First-principles data

1. LaAuGa$_6$ [P4/mmm, tetragonal], +1.5% biaxial strain in the (001) plane: r²SCAN atomic volume 20.0 Å³/atom
2. MgNi2Ga [Pm-3m]: optB86b-vdW (remark: doubtful: it includes the strain energy of another functional's geometry) energy relative to the Fm-3m ordering 8.704 meV atom⁻¹
3. PbGe3C2 [P3m1], on the lattice of SnGe3C2: HSE mean density of states in a window of roughly ±0.2 eV centred on E$_F$ 0.103 states/eV per atom
4. TiPtS$_2$Se$_2$ [P-3m1, trigonal], -2.25% biaxial strain in the (11-20) plane: rVV10 strain energy E$_s$ 6.364 meV atom⁻¹, mean in-plane stress σ$_∥$ (positive = tensile) -2.237 GPa
5. Ba$_4$Zn$_3$Al [Pmm2, orthorhombic]: PET-OMAD-S (machine-learned potential) (remark: without LO-TO splitting) highest Γ-point phonon frequency 294 cm-1
6. Rb$_3$OsS$_4$ [I4/mmm, tetragonal]: HSE max. atomic spin moment m$_s$ 0.824 μ_B
7. anatase titanium dioxide [I4$_1$/amd, tetragonal]: GGA-PBEsol (remark: doubtful: two programs disagree under PBEsol) R(589 nm) 22.16 %, Im(ñ) at 193 nm 0.894
8. FeIn3 [P42/mnm]: GGA-PBEsol Voigt–Reuss–Hill shear modulus 50.54 GPa, Young's modulus (Voigt–Reuss–Hill average) 127.3 GPa, C$_{11}$ 151.8 GPa, C$_{12}$ 59.13 GPa, C$_{13}$ 64.92 GPa
9. TiAlTa$_2$O$_8$ [I-4, tetragonal], on the lattice of YAlTa2O8: HSE calculated energy band gap 2.25 eV
10. FeRhNi$_4$ [Amm2, orthorhombic], -1% biaxial strain in the (001) plane: GGA-PBEsol cell length a 4.032 Å, b-axis length 7.471 Å, lattice constant c 4.396 Å, mass density 9.869 g cm⁻³, mean NN distance 2.463 Å, minimum first-shell coordination distance d$_{min}$ of Fe 2.453 Å
11. Mg$_3$HfTi$_2$Ag$_6$ [Cmmm, orthorhombic]: HISS mean density of states in a window of roughly ±0.4 eV centred on E$_F$ 0.389 states/eV per atom, near-E$_F$ spin polarization 5.64 %, max. atomic spin moment m$_s$ 1.297 μ_B
12. Pt$_3$TiTeSe$_7$ [Cm, monoclinic]: LDA mean density of states in a window of roughly ±0.4 eV centred on E$_F$ 0.272 states/eV per atom
13. Fe$_6$Ga$_2$N [Fm-3m, cubic]: GGA-PBEsol (remark: doubtful: the cell is unstable against strain in DFT) longitudinal acoustic velocity (polycrystalline average) 6.294 km s⁻¹, isotropic aggregate V$_S$ 3.013 km s⁻¹, elastic Debye temperature θ$_D$ 459.5 K
14. HfNbSnS$_6$ [Cm, monoclinic]: LDA (remark: doubtful: it includes the strain energy of another functional's geometry) heat of formation -1.24 eV atom⁻¹
15. PbHgZnTe$_3$ [I4mm, tetragonal], at 3 GPa: HSE mean density of states in a window of roughly ±0.2 eV centred on E$_F$ 0.347 states/eV per atom
16. Sc$_3$Sn [Pm-3m, cubic]: r²SCAN atomic volume 23.0 Å³/atom
17. Na$_3$Mn$_2$SbO$_6$ [C2/m, monoclinic]: r²SCAN calculated direct band gap 1.227 eV
18. Y2HfO5 [Cmcm]: PET-OMat-S (machine-learned potential) atomic volume 15.7 Å³/atom
19. OsS$_2$Br$_{12}$ [C2/m, monoclinic], on the lattice of OsSe2Br12: r²SCAN magnetic moment per atom 0.13 μB/atom
20. scheelite-type YVO4 [I41/a]: r²SCAN atomic volume 11.8 Å³/atom [measured: YVO4 (I41/amd): volume = 13.28 Å³/atom (diffraction)]
21. NaGaSTe [Ima2, orthorhombic], at 4.5 GPa: r²SCAN (remark: doubtful: two programs disagree under PBEsol) atomic volume 22.2 Å³/atom
22. Fe$_2$Co$_9$Pd [P3m1, trigonal], -2% uniaxial strain along [0001]: EAM (force field) strain energy E$_s$ 3.635 meV atom⁻¹, applied uniaxial stress (σ > 0 for tension) -5.059 GPa
23. ZrTeS2 [Pm], +1% biaxial strain in the (001) plane: LDA mean density of states in a window of roughly ±0.2 eV centred on E$_F$ 0.066 states/eV per atom
24. Co9ZnGa2 [P4/mmm]: PBEsol+SOC magnetic moment per atom 1.04 μB/atom
25. Sr$_3$PbCu$_2$O$_6$ [P1, triclinic], Cm order: HSE (remark: doubtful: this method may have relaxed the cell to another structure than the given one) atomic volume 14.9 Å³/atom
26. K$_2$Ga$_2$As$_3$ [P2$_1$/c, monoclinic], +1.5% uniaxial strain along [100]: HSE maximum first-shell bond length around potassium 3.734 Å, mean transverse strain ε$_{trans}$ -0.282 %
27. K$_2$LiP [Cmcm, orthorhombic]: HSE heat of formation -0.42 eV atom⁻¹
28. Fe3Co [P2/m]: GGA-PBEsol heat of formation -0.01 eV atom⁻¹
29. Ag$_7$Pb [Fm-3m, cubic]: WC atomic volume 17.9 Å³/atom
30. Li$_2$Ge$_2$Te$_3$ [C2/m, monoclinic]: PET-MAD-S 1.6 (machine-learned potential) frequency of the lowest Γ-point optical mode (negative values denote imaginary frequencies) -66.44 cm-1
31. BaTiP$_2$ [R-3m, rhombohedral], on the lattice of BaHfP2: GGA-PBEsol B$_0$ 55 GPa
32. Mg$_2$Sc$_6$O [Fm-3m, cubic], at 1.5 GPa: GGA-PBEsol mean density of states in a window of roughly ±0.2 eV centred on E$_F$ 1.056 states/eV per atom